DFT results

crystal & space group & system & theory & remark & result & expt. \\
\hline
WGeSi & Cm, monoclinic & (001) plane strained biaxially by +2% & PBE & - & density of states within about 0.2 eV of the Fermi energy 0.199 states/eV per atom; strain energy per atom 15.46 meV per atom; mean in-plane stress σ_∥ (positive = tensile) 8.185 GPa & - \\
TiNbRu4Al2 & R-3m, rhombohedral & - & PBEsol & - & density of states within about 0.2 eV of the Fermi energy 0.556 states/eV per atom & - \\
Ag3Cu3In2 & Pmm2 & -1% uniaxial strain along [100] & TPSS & - & density of states within about 0.2 eV of the Fermi energy 0.297 states/eV per atom & - \\
ThSb2 & P4/nmm & - & LAK & - & density of states within about 0.2 eV of the Fermi energy 0.361 states/eV per atom & - \\
RuAsN & Pmn2_1, orthorhombic & - & PBEsol & doubtful & density of states within about 0.2 eV of the Fermi energy 0.107 states/eV per atom & - \\
Au3Cu3Sn2 & P-6m2, hexagonal & - & r2SCAN+SOC & - & density of states within about 0.2 eV of the Fermi energy 0.255 states/eV per atom & - \\
NiAg2Al3 & P4/mmm, tetragonal & (001) plane strained biaxially by +0.75% & RPBE & - & density of states within about 0.2 eV of the Fermi energy 0.261 states/eV per atom & - \\
Th2Pd & I4/mcm, tetragonal & - & LDA & - & density of states within about 0.2 eV of the Fermi energy 1.128 states/eV per atom & - \\
cubic titanium carbide & - & pressure: 3 GPa & LDA & - & density of states within about 0.2 eV of the Fermi energy 0.153 states/eV per atom; average electron speed at the Fermi level 5.545 10⁵ m/s & - \\
B1 chromium nitride & - & - & PBEsol & not the ground state & density of states within about 0.2 eV of the Fermi energy 1.119 states/eV per atom; average electron speed at the Fermi level 2.606 10⁵ m/s; spin polarisation in the vicinity of the Fermi level 51.69 %; max. atomic spin moment m_s 1.737 μ_B & ordered moment = 2.4 μB (for Cr, in the orthorhombic phase below the Néel point, by neutron diffraction) \\
Hf3PtSi4 & Pm, monoclinic & - & PBEsol & - & density of states within about 0.2 eV of the Fermi energy 0.342 states/eV per atom & - \\
LaIr3B2 & P6/mmm, hexagonal & - & PBEsol & doubtful & density of states within about 0.2 eV of the Fermi energy 0.386 states/eV per atom & - \\
In3AuSn & Cm, monoclinic & (001) plane strained biaxially by -1.2% & PBEsol & - & density of states within about 0.2 eV of the Fermi energy 0.363 states/eV per atom; mean in-plane stress σ_∥ (positive = tensile) -0.752 GPa & - \\
BaAl4 & I4/mmm & +1.5% uniaxial strain along [001] & LDA & - & density of states within about 0.2 eV of the Fermi energy 0.282 states/eV per atom & - \\
Mn2FeNi3 & Pmmm, orthorhombic & - & LAK & - & density of states within about 0.2 eV of the Fermi energy 0.466 states/eV per atom; spin polarisation in the vicinity of the Fermi level -50.06 %; max. atomic spin moment m_s 3.671 μ_B & - \\
hcp copper & - & - & LAK & - & density of states within about 0.2 eV of the Fermi energy 0.304 states/eV per atom; average electron speed at the Fermi level 10.21 10⁵ m/s & - \\
Hf2Si2PI & P4mm, tetragonal & +2% axial strain in the [001] direction & PBEsol & doubtful & density of states within about 0.2 eV of the Fermi energy 0.206 states/eV per atom & - \\
Cr3Si-type Mo3Pt & - & - & TPSS & - & density of states within about 0.2 eV of the Fermi energy 0.985 states/eV per atom & - \\
NiAg2Hg & C2/m, monoclinic & (100) plane strained biaxially by -1.6% & PBE & - & density of states within about 0.2 eV of the Fermi energy 0.421 states/eV per atom; average electron speed at the Fermi level 6.751 10⁵ m/s; strain energy per atom 3.337 meV per atom; mean in-plane stress σ_∥ (positive = tensile) -1.709 GPa & - \\
PdNi3 & C2/m & +0.8% uniaxial strain along [001] & PBE & - & density of states within about 0.2 eV of the Fermi energy 1.671 states/eV per atom; spin polarisation in the vicinity of the Fermi level -78.78 %; max. atomic spin moment m_s 0.734 μ_B; strain energy per atom 0.289 meV per atom; uniaxial stress (+ tensile, − compressive) 1.008 GPa & - \\
NiAs-type MoN & P63/mmc & +2.25% uniaxial strain along [0001], other dimensions held & PBE & - & density of states within about 0.2 eV of the Fermi energy 0.521 states/eV per atom; average electron speed at the Fermi level 6.580 10⁵ m/s; uniaxial stress (+ tensile, − compressive) 16.44 GPa & - \\
ZrMoN2 & P-6m2, hexagonal & (0001) plane strained biaxially by -1% & PBEsol & - & density of states within about 0.2 eV of the Fermi energy 0.442 states/eV per atom; average electron speed at the Fermi level 2.652 10⁵ m/s; strain energy per atom 2.686 meV per atom; mean in-plane stress σ_∥ (positive = tensile) -4.537 GPa & - \\
Ba2Hf2P3F3 & P-6m2, hexagonal & - & PBE & - & density of states within about 0.2 eV of the Fermi energy 0.202 states/eV per atom & - \\
ordered Hf0.5Zr0.5NbN2 & P2/m, monoclinic & - & PBE & - & density of states within about 0.2 eV of the Fermi energy 0.349 states/eV per atom & - \\